Simulation summary

formula, symmetry, system, experimental value, theory, remark, result
ScCuSeTe, R-3m, -, -, GW (G₀W₀@r2SCAN), -, calculated E_gap 1.5 eV
lanthanum zinc titanate, R-3, -, La2ZnTiO6 (P21/c): volume = 12.33 Å³/atom (diffraction), hybrid DFT (HSE06), -, mean atomic volume 12 Å3/atom
Al2SeS, P3m1, -, -, HSE06+D3, -, calculated lowest direct bandgap 3.243 eV
Cr2PtAu5, I4/mmm, -, -, r2SCAN+rVV10, -, mean atomic volume 16 Å3/atom
Ca4Pt, Pm-3m, -, -, SCAN, -, calculated E_gap 0.0 eV
ZrNi4Sn, F-43m, -, -, BEEF-vdW, without LO-TO splitting, highest phonon wavenumber at q = 0 (without LO–TO splitting) 333 cm-1
Zr3Ru3Ir3AlIn2, Imm2, -, -, DFT (r2SCAN), -, mass density 11.88 g cm⁻³; average nearest-neighbor distance ⟨d_NN⟩ 2.729 angstrom; cell length a 4.526 angstrom; b-axis lattice constant 13.58 angstrom; unit-cell edge length c 6.414 angstrom; average distance d_avg from Al to the 8 nearest atoms 2.712 angstrom
Cs2CaCd2Se4, C2/m, under biaxial strain of -1% in the (010) plane, -, PET-OMAD-S (machine-learned potential), -, mean atomic volume 30 Å3/atom